Calculated properties

When tetragonal Ti4MnAs (space group P4/mcc) is calculated with GGA-PBE, the volume is 16.1 Å³ per atom. When 10H-SiC (space group P3m1) (+2% uniaxial strain along [0001], other dimensions held) is calculated with Vashishta (force field), the energy relative to the unstrained structure is 5.360 meV/atom and the tension-positive uniaxial stress is 8.021 GPa. When HfZr2CN2 (space group P-3m1) is calculated with MACE-MPA-0 (machine-learned potential), the wavenumber of the lowest-lying optical phonon at the Brillouin zone centre (negative if imaginary) is 94.81 1/cm. We ran LDA on WMoO6 (space group Amm2) (remark: doubtful) and found that its hole effective mass m_h* harmonically averaged over directions is 1.520 mₑ. We ran PBE+D3(BJ) on hexagonal ordered GaSe0.5S0.5 (space group P-6m2) (remark: without LO-TO splitting) and found that its ω_max(Γ) is 340 1/cm. In the lab, GaSe0.5S0.5 (alloy, layered hexagonal, P63/mmc) shows a highest zone-centre phonon of 340 cm⁻¹ (Raman spectroscopy). We ran LDA on a two-dimensional crystal of Sb2Se3 and found that its effective mass of electrons is 0.13 mₑ. We ran GGA-PBE on trigonal In2Ga4As5Sb (space group P3m1) (-2% uniaxial strain along [11-20]) and found that its energy relative to the unstrained structure is 2.774 meV/atom and its tension-positive uniaxial stress is -1.580 GPa. When monoclinic ordered Cd0.5Zn0.5S (space group Cm) (+1% uniaxial strain along [001]) is calculated with LDA, the volume is 21.4 Å³ per atom. When trigonal Zr3Si5C8 (space group P3m1) is calculated with GGA-PBE (remark: without LO-TO splitting), the ω_max(Γ) is 859 1/cm. We ran BLYP on cubic Ni3ZnN (space group Pm-3m) (on the lattice of Mn3ZnN) (remark: without LO-TO splitting) and found that its ω_max(Γ) is 435 1/cm. When 2H-BaMnO3 (space group P6_3/mmc) (at 4.5 GPa) is calculated with GGA-PBE (remark: not the ground state), the calculated bandgap is 0.15 eV. When cubic ZnNiCo4S8 (space group F-43m) is calculated with PET-OMat-S (machine-learned potential), the wavenumber of the lowest-lying optical phonon at the Brillouin zone centre (negative if imaginary) is 108.7 1/cm. We ran HSE06@PBE on monoclinic Zn2As2O7 (space group C2/m) and found that its calculated bandgap is 3.68 eV. We ran GGA-PBE on monoclinic ordered Sn0.5Ge0.5Si2N4 (space group Pm) (-1% biaxial strain in the (001) plane) and found that its effective mass of electrons is 0.44 mₑ. When trigonal Mg3CdZn2O6 (space group P3m1) (-2% biaxial strain in the (0001) plane) is calculated with GGA-PBE, the lattice parameter along the a axis is 3.276 Å, the unit cell dimension c is 16.42 Å, the density is 4.484 g/cc, the mean nearest-neighbour (NN) spacing is 2.000 Å, the minimum distance from Cd to its nearest neighbors is 2.167 Å and the maximum first-shell Cd–neighbour separation r_max is 2.239 Å. When orthorhombic ordered Ta0.5Nb0.5N (space group Imm2) is calculated with GGA-PBEsol, the wavenumber of the lowest-lying optical phonon at the Brillouin zone centre (negative if imaginary) is 194.7 1/cm. We ran LDA on tetragonal SnS2 (space group I-42d) (remark: doubtful: it includes the strain energy of another functional's geometry) and found that its relative energy vs. the P63mc polymorph is 137.0 meV/atom. We ran SevenNet-0 (machine-learned potential) on cubic V4N (space group Pm-3m) and found that its bulk modulus K is 323 GPa. When rhombohedral Al4C2Sn (space group R3m) is calculated with r²SCAN (remark: doubtful: it includes the strain energy of another functional's geometry), the formation energy is 0.05 eV/atom. When anti-CdI2-type Ti2O is calculated with RPBE, the DOS within ~0.2 eV of E_F is 0.363 states/eV per atom and the average Fermi velocity is 3.789 10⁵ m/s. When trigonal ZrSiC2 (space group P3m1) (+3% uniaxial strain along [1-100]) is calculated with GGA-PBE (remark: without LO-TO splitting), the ω_max(Γ) is 822 1/cm. We ran RPBE on SiGe (space group I-4m2) and found that its DOS within ~0.2 eV of E_F is 0.364 states/eV per atom and its average Fermi velocity is 13.20 10⁵ m/s. When monoclinic ordered GeS0.25Se1.75 (space group C2) is calculated with SevenNet-l3i5 (machine-learned potential), the formation energy is -0.27 eV/atom. We ran MACE-MPA-0 (machine-learned potential) on tetragonal ordered Sc0.5Ga0.5N (space group P4/mmm) and found that its bulk modulus K is 192 GPa. We ran GGA-PBE on tetragonal Cu2OSe (space group P-4m2) (-0.8% biaxial strain in the (001) plane) and found that its ε_⊥ (normal to the (001) plane) is 0.677 %. When tetragonal FeTi2CSn (space group P4/mmm) is calculated with revPBE (remark: not the ground state), the DOS within ~0.2 eV of E_F is 0.959 states/eV per atom, the spin polarisation in the vicinity of the Fermi level is -3.88 % and the highest spin magnetic moment among all atomic sites is 2.147 μ_B. When InTe (space group Pnnm) is calculated with MACE-MPA-0 (machine-learned potential) (remark: doubtful: it relaxed to a cell whose proportions differ from the given one's by over 8%), the volume is 33.9 Å³ per atom. In the lab, InTe (Fm-3m) shows a volume of 29.22 Å³/atom (diffraction). When Mg3Zn2O5 (space group R-3m) (+3% uniaxial strain along [0001], other dimensions held) is calculated with GGA-PBE, the hole effective mass m_h* harmonically averaged over directions is 1.195 mₑ, the energy relative to the unstrained structure is 8.066 meV/atom and the tension-positive uniaxial stress is 8.990 GPa. We ran GGA-PBEsol on rock-salt HfN (space group Fm-3m) (remark: doubtful) and found that its average Fermi velocity is 11.06 10⁵ m/s. When trigonal InGa4AlAs6 (space group P3m1) (-1.5% uniaxial strain along [0001]) is calculated with HSE06@PBE, the calculated minimum vertical band gap is 0.982 eV. We ran GGA-PBEsol on cubic ScN (space group F-43m) (on the lattice of InN) and found that its mean nearest-neighbour (NN) spacing is 2.160 Å and its mean distance between the scandium site and the 4 closest atoms is 2.160 Å. When orthorhombic Hf2ZrTaSi4 (space group Pmmm) (at 12 GPa) is calculated with GGA-PBE, the volume is 15.9 Å³ per atom.